DFT results

Cl₃Ti, isolated sheet, in the unit cell of AlCl₃ by PBE => electronic DOS in a window of about ±0.2 eV centered on the Fermi energy 0.714 states/eV per atom, spin polarization near E_F 100 %, maximum local spin moment 0.746 Bohr magnetons
WMoTe4, sheet, +2% biaxial strain in its plane by PBEsol (remark: doubtful) => electronic DOS in a window of about ±0.2 eV centered on the Fermi energy 0.182 states/eV per atom
Fe₅Ni₃ (space group Cmm2), at 12 gigapascals by r2SCAN => electronic DOS in a window of about ±0.2 eV centered on the Fermi energy 0.654 states/eV per atom, spin polarization near E_F -55.09 %, maximum local spin moment 2.783 Bohr magnetons
O₅V₂ (space group I4/mmm), in the unit cell of Ta₂O₅ by PBEsol => electronic DOS in a window of about ±0.2 eV centered on the Fermi energy 0.389 states/eV per atom
AsTi (space group P6₃/mmc), +1.5% shear, axes [11̄00] and [112̄0] by PBE => electronic DOS in a window of about ±0.2 eV centered on the Fermi energy 0.432 states/eV per atom
cubic BaBiO3 (space group Fm-3m) by revTPSS => electronic DOS in a window of about ±0.2 eV centered on the Fermi energy 0.104 states/eV per atom, relative energy E_rel (reference: C2/m structure) 22.28 meV atom⁻¹
CoCr₆Cu (space group P6̄m2) by PBE => electronic DOS in a window of about ±0.2 eV centered on the Fermi energy 1.516 states/eV per atom, spin polarization near E_F -13.81 %, maximum local spin moment 0.597 Bohr magnetons
Ta2SiTe2, sheet by PBE+rVV10L => electronic DOS in a window of about ±0.2 eV centered on the Fermi energy 0.285 states/eV per atom
C15 ScIr2 (space group Fd-3m), +1.6% biaxial strain in the (110) plane by PW91 => electronic DOS in a window of about ±0.2 eV centered on the Fermi energy 0.683 states/eV per atom
CoLaO₃ (space group Imma), biaxially strained by -4.5% in the (010) plane by PBE => electronic DOS in a window of about ±0.2 eV centered on the Fermi energy 0.477 states/eV per atom, spin polarization near E_F -49.08 %, maximum local spin moment 0.582 Bohr magnetons
C₅VZr₄ (space group R3̄m) by PBEsol => electronic DOS in a window of about ±0.2 eV centered on the Fermi energy 0.309 states/eV per atom
IrO₄Ru (space group Cmmm), biaxially strained by -0.8% in the (010) plane by PBEsol => electronic DOS in a window of about ±0.2 eV centered on the Fermi energy 0.459 states/eV per atom, ΔE vs. the undeformed cell 3.193 meV atom⁻¹, mean in-plane stress σ_∥ (positive = tensile) -5.927 GPa
Mg₂Sn (space group Fm3̄m), in the unit cell of Mg₂Ge by PBEsol (remark: doubtful) => electronic DOS in a window of about ±0.2 eV centered on the Fermi energy 0.065 states/eV per atom
AgAlCoRu (space group F4̄3m), in the unit cell of RuRhAgAl by PBEsol => electronic DOS in a window of about ±0.2 eV centered on the Fermi energy 1.089 states/eV per atom, ⟨v_F⟩ 2.463 10⁵ m/s, spin polarization near E_F -63.29 %, maximum local spin moment 1.365 Bohr magnetons
Co₃FeMnNi₃ (space group P4̄m2), at 3 gigapascals by PBEsol => electronic DOS in a window of about ±0.2 eV centered on the Fermi energy 1.169 states/eV per atom, spin polarization near E_F 1.99 %, maximum local spin moment 2.649 Bohr magnetons
InLiP₂Y (space group Pmmm), in the unit cell of LiYAgP₂ by LAK (remark: doubtful: the k-mesh, or the interpolation on it, may be too coarse) => electronic DOS in a window of about ±0.2 eV centered on the Fermi energy 0.308 states/eV per atom
Ga₂Zr (space group Fddd), in the unit cell of ZrSn₂ by LDA => electronic DOS in a window of about ±0.2 eV centered on the Fermi energy 1.140 states/eV per atom
CuO₃W (space group Pm3̄m) by PBEsol => electronic DOS in a window of about ±0.2 eV centered on the Fermi energy 0.230 states/eV per atom, Hill shear modulus 41.65 GPa, E_VRH 118.2 GPa, elastic tensor component C11 495.2 GPa, elastic tensor component C12 115.7 GPa, elastic tensor component C44 3.29 GPa
C₃VWZr (space group P3m1) by PBE => electronic DOS in a window of about ±0.2 eV centered on the Fermi energy 0.469 states/eV per atom
MoSi₄W (space group C2/m), biaxially strained by +2% in the (001) plane by PW91 => electronic DOS in a window of about ±0.2 eV centered on the Fermi energy 0.104 states/eV per atom
LaIn2Sn (space group P4/mmm), +1% biaxial strain in the (110) plane by PBE (remark: doubtful: the k-mesh, or the interpolation on it, may be too coarse) => electronic DOS in a window of about ±0.2 eV centered on the Fermi energy 0.636 states/eV per atom, ⟨v_F⟩ 4.797 10⁵ m/s
hexagonal close-packed Ti by r2SCAN => electronic DOS in a window of about ±0.2 eV centered on the Fermi energy 0.910 states/eV per atom, ħω_p (directional average) 3.890 eV, unscreened plasma energy in the basal plane 3.837 eV, Drude plasma energy ħω_p along the c axis 3.993 eV, mean ρ_0 × λ over crystal directions 12.14 10⁻¹⁶ Ω m², ρ_0λ within the basal plane 13.11 10⁻¹⁶ Ω m²; vs experiment: plasma energy = 2.52 eV (Drude fit by eye to infrared optical constants)
As₃F₃Ni₂Ti₂ (space group R3) by SCAN => electronic DOS in a window of about ±0.2 eV centered on the Fermi energy 0.658 states/eV per atom
HfO₆RuSr₂ (space group I4/m) by PBE => electronic DOS in a window of about ±0.2 eV centered on the Fermi energy 0.267 states/eV per atom, spin polarization near E_F -97.90 %, maximum local spin moment 1.398 Bohr magnetons
Pt3PdGeSi3 (space group Pm) by LDA => electronic DOS in a window of about ±0.2 eV centered on the Fermi energy 0.234 states/eV per atom
Cu₃Sn (space group P6₃/mmc) by r2SCAN => electronic DOS in a window of about ±0.2 eV centered on the Fermi energy 0.257 states/eV per atom
B₆Y (space group Pm3̄m) by r2SCAN => electronic DOS in a window of about ±0.2 eV centered on the Fermi energy 0.117 states/eV per atom
NV₂ (space group P3̄m1), in the unit cell of Ta₂N by LDA => electronic DOS in a window of about ±0.2 eV centered on the Fermi energy 0.623 states/eV per atom, ⟨v_F⟩ 3.014 10⁵ m/s
AlLa₂O₆Ru (space group P4/mmm) by rev-vdW-DF2 => electronic DOS in a window of about ±0.2 eV centered on the Fermi energy 0.343 states/eV per atom, spin polarization near E_F -10.69 %, maximum local spin moment 0.287 Bohr magnetons
MoP (space group P6̄m2) by revPBE => electronic DOS in a window of about ±0.2 eV centered on the Fermi energy 0.413 states/eV per atom, ⟨v_F⟩ 5.914 10⁵ m/s
CNb₂Si (space group P4/mmm), biaxially strained by -2% in the (001) plane by PBE+SOC => electronic DOS in a window of about ±0.2 eV centered on the Fermi energy 0.510 states/eV per atom, ⟨v_F⟩ 5.809 10⁵ m/s
Cl₂CuI₂Sb (space group P3m1), at 2 gigapascals by PBE+D3(BJ) => electronic DOS in a window of about ±0.2 eV centered on the Fermi energy 0.601 states/eV per atom